DFT results

With MS2, we obtain for monoclinic ordered WS₀.₇₅Se₁.₂₅ [Pm] ((001) plane strained biaxially by +1.6%, remaining dimensions unchanged) a harmonic average of the effective mass of holes over crystal directions of 0.739 m0.
Calculations on ZrTi2GeO8 [Cm] (at 10 GPa) with r²SCAN yield an average volume per atom of 11.4 A^3/atom.
Calculations on cubic La₆In₂N [Fm3̄m] with r²SCAN yield a formation energy from the elements of -0.71 eV atom⁻¹.
With GGA-PBEsol, we obtain for tetragonal YMn₂C₂ [I4/mmm] (AFM, alternating (110) planes) an average volume per atom of 11.3 A^3/atom.
Calculations on FeCoSn4 [I422] with optB86b-vdW yield an average volume per atom of 18.3 A^3/atom.
With GGA-PBEsol, we obtain for tetragonal GeTiO₃ [P4mm] (P = 8 GPa) a harmonic average of the effective mass of holes over crystal directions of 0.527 m0.
Calculations on thiourea (CH₄N₂S) phase VI (P = 4 GPa) with HSE06+D3 yield a calculated min. direct gap of 4.272 eV and a harmonic average of the effective mass of holes over crystal directions of 1.513 m0.
With r2SCAN+SOC, we obtain for monoclinic Mo₂As₃ [C2/m] ((001)-plane biaxial strain: -0.8%) a density of electronic states g(E) within roughly 0.2 eV on either side of the Fermi level of 0.372 states/eV per atom.
Calculations on rhombohedral Fe₃NiSi₄ [R3] with GGA-PBEsol yield a formation energy from the elements of -0.64 eV atom⁻¹.
With PET-OMAD-S (machine-learned potential), we obtain for trigonal ZrNbCAs [P3̄m1] ((101̄0)-plane biaxial strain: -1.2%) a strain energy Es of 4.665 meV/atom and an average in-plane stress (tensile positive) of -4.147 GPa.
Calculations on monoclinic Co₂Cu₃Pt₃ [Pm] with EAM (force field) (remark: without LO-TO splitting) yield a maximum zone-center phonon frequency (no LO-TO splitting) of 261 1/cm.
In the lab, unstrained Sr (Fm-3m) shows a volume of 56.32 Å³/atom (diffraction). Calculations on body-centered cubic Sr ((111)-plane biaxial strain: +0.75%) with LDA yield an average volume per atom of 48.3 A^3/atom.
Calculations on monoclinic Co₃PdNi₄ [C2/m] (P = 5 GPa) with PBEsol+DMFT yield a largest lasting magnetic moment of any d shell in the paramagnetic regime of 1.216 Bohr magnetons, a largest instantaneous d-shell magnetic moment of 1.733 Bohr magnetons and a QP mass enhancement of 2.594.
As measured, C10H20N6NiO8S2 (P-1) has a = 6.389, b = 8.488, c = 8.948 Å (293 K, X-ray diffraction, on the paper's own axes). With rVV10, we obtain for triclinic C₁₀H₂₀N₆NiO₈S₂ [P1̄] a length of lattice vector a of 6.387 Å, a length of lattice vector b of 8.330 Å, a lattice constant c of 8.935 Å, a density ρ of 1.846 g/cc, a mean NN distance of 1.165 Å and a shortest center-to-vertex distance in the S coordination polyhedron of 1.735 Å.
With TPSS, we obtain for KTlAu2I4 [I222] (remark: doubtful: it includes the strain energy of another functional's geometry) a formation energy from the elements of -0.58 eV atom⁻¹.
With r²SCAN, we obtain for tetragonal Ta₃Nb₄Fe [P4/mmm] (ISPIN = 1) a density of electronic states g(E) within roughly 0.4 eV on either side of the Fermi level of 1.016 states/eV per atom.
With HSE06+D3(BJ), we obtain for triclinic C₆H₁₂N₄O₈Ge [P1̄] (remark: doubtful: the cell isn't fully relaxed) an average volume per atom of 10.4 A^3/atom.
With HSE, we obtain for orthorhombic K₂MnSe₂ [Ibam] (remark: not the ground state) a formation energy from the elements of -1.25 eV atom⁻¹.
Calculations on trigonal InCuGaF₆ [P312] with r²SCAN yield a formation energy from the elements of -2.26 eV atom⁻¹.
Calculations on trigonal Ge₂Si₅C [P3m1] (P = 6 GPa) with GGA-PBEsol yield a calculated bandgap of 0.00 eV.
Calculations on triclinic TaMo₄Se₁₀ [P1] with GGA-PBEsol yield a density of electronic states g(E) within roughly 0.4 eV on either side of the Fermi level of 0.355 states/eV per atom.
With rigid-ion Morse (force field), we obtain for orthorhombic Sr₄TiGeO₈ [Cmmm] a lowest zone-center optical phonon frequency (negative if imaginary) of 113.3 1/cm.
With MACE-MPA-0 (machine-learned potential), we obtain for tetragonal NbVN [P4/nmm] a bulk modulus B of 262 GPa.
With rev-vdW-DF2, we obtain for monoclinic C₁₀F₈ [P2₁/c] (+2.4% uniaxial deformation along [010]) (remark: doubtful) an electron band mass of 8.06 m0.
Calculations on monoclinic Pd₃Co₂In₂ [C2/m] ((100)-plane biaxial strain: +1.5%) with GGA-PBEsol yield a longest Pd–X distance (X = first-shell neighbor) of 2.956 Å and a lattice strain perpendicular to the (100) planes of -2.116 %.
Calculations on trigonal LaInWO₆ [P312] with GGA-PBEsol yield an electron band mass of 0.74 m0.
With RPA@PBEsol, we obtain for orthorhombic Mn₂NiAl₂B₂ [Cmmm] (remark: doubtful: it includes the strain energy of another functional's geometry) a formation energy from the elements of -0.47 eV atom⁻¹.
Calculations on hexagonal Nb₂AuC [P6₃/mmc] ((112̄0)-plane biaxial strain: +3%) with MS2 yield a density of electronic states g(E) within roughly 0.2 eV on either side of the Fermi level of 0.535 states/eV per atom.
Calculations on trigonal SrPbO₂ [P3̄m1] with MACE-MPA-0 (machine-learned potential) yield a G_Hill of 24.92 GPa, a Young's modulus (Voigt–Reuss–Hill average) of 67.45 GPa, a C11 of 111.2 GPa, a C12 of 77.63 GPa, a C13 of 34.86 GPa and a C33 of 174.7 GPa.
With r²SCAN, we obtain for trigonal SnV₂S₅Te [P3m1] ((0001) plane strained biaxially by +1.5%, remaining dimensions unchanged) a density of electronic states g(E) within roughly 0.2 eV on either side of the Fermi level of 0.168 states/eV per atom, a degree of spin polarisation around EF of 80.14 % and a highest spin magnetic moment among all atomic sites of 1.307 Bohr magnetons.
Calculations on zinc-blende MgSe ((001)-plane biaxial strain: -3%) with mBJ yield a median optical excitation energy of 7.391 eV.
With PET-OMAD-S (machine-learned potential), we obtain for monoclinic ordered Cd₀.₂Zn₀.₈S₀.₄Te₀.₆ [Cm] a lowest zone-center optical phonon frequency (negative if imaginary) of 44.03 1/cm.